Calculated properties

We ran MEAM (force field) on Ni7Co2Fe2Mn in Amm2 (-2.4% biaxial strain in the (001) plane) and found that its average volume per atom is 11 A^3/atom.
We ran DFT (PBEsol) on MoWAl2 in C2/m (+1% biaxial strain in the (001) plane) and found that its average volume per atom is 15 A^3/atom.
We ran PET-OMAD-S (machine-learned potential) on SrBaHf2O6 in P4/mmm (-1.5% uniaxial strain along [110]) and found that its average volume per atom is 14 A^3/atom.
When In2AsSb in P4mm (started as P4mm) is calculated with r2SCAN meta-GGA, the average volume per atom is 27 A^3/atom.
We ran r2SCAN meta-GGA on NbTa2TiO8 in Cmmm and found that its average volume per atom is 11 A^3/atom.
We ran DFT (PBEsol) on In2ScN3 in Cmc2_1 (+1% uniaxial strain along [001]) and found that its average volume per atom is 15 A^3/atom.
We ran DFT (PBEsol) on fluorite-type PbF2 (-3% biaxial strain in the (111) plane) and found that its average volume per atom is 17 A^3/atom. In the lab, unstrained PbF2 (Fm-3m) shows a volume of 18.02 Å³/atom (diffraction).
When SnTlPb2Ti12 in P-6m2 is calculated with r2SCAN meta-GGA, the average volume per atom is 18 A^3/atom.